DFT results

crystal; symmetry; case; experimental value; theory; remark; result
trigonal NaLiZnS2; P3m1, #156; -; -; hybrid DFT (HSE06); -; V/N 18.4 Å³ per atom
LiSc4Ru2; R-3m; -; -; hybrid DFT (HSE06); -; "density of electronic states g(E) within roughly 0.2 eV on either side of the Fermi level 0.543 states/eV per atom; shear modulus (VRH average) 22.40 GPa; VRH Young's modulus 62.25 GPa; elastic stiffness constant C11 121.0 GPa; elastic stiffness constant C12 80.73 GPa; elastic stiffness constant C13 78.01 GPa"
Au4MnGa; Cmmm; -; -; r2SCAN+rVV10; -; "density of electronic states g(E) within roughly 0.2 eV on either side of the Fermi level 0.276 states/eV per atom; electron spin polarization in an energy window around EF -5.59 %; maximum spin magnetic moment on a single atom 4.195 Bohr magnetons"
hexagonal LaPdGa; P-6m2, #187; -; -; PET-OMAD-S (machine-learned potential); doubtful: it relaxed to a cell whose proportions differ from the given one's by over 8%; K0 74 GPa
polydymite (Ni3S4); -; at a pressure of 4 GPa; Ni3S4 (Fd-3m) at ambient pressure: volume 15.10 Å³/atom (diffraction); MACE-MPA-0 (machine-learned potential); -; V/N 14.7 Å³ per atom
Y6ScInN8; P2/m; -0.5% biaxial strain in the (100) plane; -; DFT-PBEsol; -; V/N 13.6 Å³ per atom
tetragonal Zn2TiO4; P4_322, #95; -; Zn2TiO4 (cubic inverse spinel, Fd-3m): optical gap 3.44 eV (direct Tauc plot, phase assigned within multiphase powder, diffuse reflectance Tauc plot); mBJ; -; calculated band-gap energy 3.47 eV
trigonal Sn4S4SeTe3; P3m1, #156; -; -; rev-vdW-DF2; -; density of electronic states g(E) within roughly 0.4 eV on either side of the Fermi level 0.378 states/eV per atom
rhombohedral SrAl2ZrO6; R32, #155; -; -; DFT-PBEsol; -; V/N 10.2 Å³ per atom
tetragonal Ni3Co4; I4/mmm, #139; -; -; DFT-PBEsol; -; V/N 10.5 Å³ per atom
tetragonal LiZnCdGaSe4; I-4, #82; ε_biax = +0.75% in the (110) plane; -; DFT-PBEsol; -; V/N 24.3 Å³ per atom
orthorhombic C14H8Se2; Pbca, #61; at a pressure of 1 GPa; -; HISS; -; calculated band-gap energy 3.43 eV
tetragonal ScNi2Zn; P4/mmm, #123; lattice fixed to that of TiNi2Zn; -; hybrid DFT (HSE06); -; "elastic stiffness constant C13 164.6 GPa; elastic stiffness constant C33 215.2 GPa; elastic stiffness constant C44 76.22 GPa; Hill-averaged Poisson ratio 0.367"
trigonal CsMnCoCl6; P312, #149; -; -; DFT (r2SCAN); doubtful: the run may have ended in a false, metastable or unconverged electronic or spin state; maximum spin magnetic moment on a single atom 4.344 Bohr magnetons
monoclinic MgIn2SiTeSe3; Cm, #8; -; -; DFT-PBEsol; -; V/N 26.1 Å³ per atom
tetragonal Pt4Co4Al; I4/mmm, #139; -; -; DFT (r2SCAN); -; V/N 13.4 Å³ per atom
monoclinic In7P2As3Sb2; Cm, #8; -; -; hybrid DFT (HSE06); -; calculated band-gap energy 0.18 eV
rhombohedral Lu3CoO; R-3c, #167; -; -; PET-OMat-S (machine-learned potential); -; "shear modulus (VRH average) 57.54 GPa; VRH Young's modulus 142.7 GPa; elastic stiffness constant C11 161.6 GPa; elastic stiffness constant C12 70.16 GPa; elastic stiffness constant C13 42.75 GPa; elastic stiffness constant C33 188.3 GPa"
orthorhombic MnCoGe; Pnma, #62; +2.25% shear, axes [100] and [001]; unstrained MnCoGe (Pnma): ordered moment 3.54 μB (for Mn, 1.2 K, neutron powder diffraction); DFT-PBEsol; -; "density of electronic states g(E) within roughly 0.4 eV on either side of the Fermi level 0.619 states/eV per atom; electron spin polarization in an energy window around EF -31.64 %; maximum spin magnetic moment on a single atom 2.980 Bohr magnetons; strain-induced change in total energy 1.325 meV atom⁻¹; σ_shear 1.512 GPa"
tetragonal CClN; I4mm, #107; at a pressure of 3 GPa; -; BLYP+D3; -; directionally averaged hole effective mass (harmonic mean) 1.229 mₑ
trigonal La2Au6Al; P-3m1, #164; -; -; DFT-PBEsol; -; "shear modulus (VRH average) 23.75 GPa; VRH Young's modulus 66.34 GPa; elastic stiffness constant C11 130.8 GPa; elastic stiffness constant C12 79.62 GPa; elastic stiffness constant C13 102.8 GPa; elastic stiffness constant C33 144.5 GPa"
Pd8AuGe2; C2/m; -; -; DFT (r2SCAN); -; V/N 15.3 Å³ per atom
trigonal BaMg2P2O8; P-3, #147; ε_biax = -3% in the (0001) plane; -; DFT-PBEsol; -; "strain-induced change in total energy 9.983 meV atom⁻¹; average of the two in-plane principal stresses (tension taken as positive) -3.274 GPa"
cubic BaBiN3; Pm-3m, #221; -; -; DFT-PBEsol; -; frequency of the lowest Γ-point optical mode (negative values denote imaginary frequencies) -99.91 cm-1
hexagonal Hf3Rh2AuAl3; P-62m, #189; -; -; SevenNet-0 (machine-learned potential); doubtful: it relaxed to a cell whose proportions differ from the given one's by over 8%; "elastic stiffness constant C44 43.52 GPa; Hill-averaged Poisson ratio 0.400; longitudinal acoustic velocity (polycrystalline average) 4.293 km/s; vt (polycrystal) 1.755 km/s; ΘD (elastic) 228.5 K"
rhombohedral In2Ga2N3As; R3m, #160; -; -; vdW-DF-C09; -; V/N 16.4 Å³ per atom
cubic Ba2FePbO6; Fm-3m, #225; at a pressure of 3 GPa; -; DFT (r2SCAN); not the ground state; V/N 13.6 Å³ per atom
tetragonal WRu3IrSi5; P4mm, #99; -; -; DFT-PBEsol; -; formation enthalpy -0.50 eV per atom
trigonal Pb3SeTe2; P-3m1, #164; -; -; r2SCAN+rVV10; -; calculated minimum direct band gap 0.888 eV
Ba6NiMn; P-31c; -; -; DFT-PBEsol; not the ground state; "density of electronic states g(E) within roughly 0.4 eV on either side of the Fermi level 1.178 states/eV per atom; electron spin polarization in an energy window around EF -24.56 %; shear modulus (VRH average) 7.12 GPa; VRH Young's modulus 17.62 GPa; elastic stiffness constant C11 20.48 GPa; elastic stiffness constant C12 5.81 GPa"
rhombohedral ZrIrNiSn; R3m, #160; uniaxial strain ε = +2.4% along [11-20]; -; DFT-PBEsol; -; "density of electronic states g(E) within roughly 0.2 eV on either side of the Fermi level 0.796 states/eV per atom; mean magnitude of the group velocity on the Fermi surface 2.942 10⁵ m/s; strain-induced change in total energy 1.683 meV atom⁻¹; uniaxial stress (+ tensile, − compressive) 1.461 GPa"
orthorhombic Zr2NiSi; Pmmn, #59; -; -; DFT (r2SCAN); -; "density 6.419 g/cm^3; nearest-neighbor distance averaged over all atoms 2.561 Å"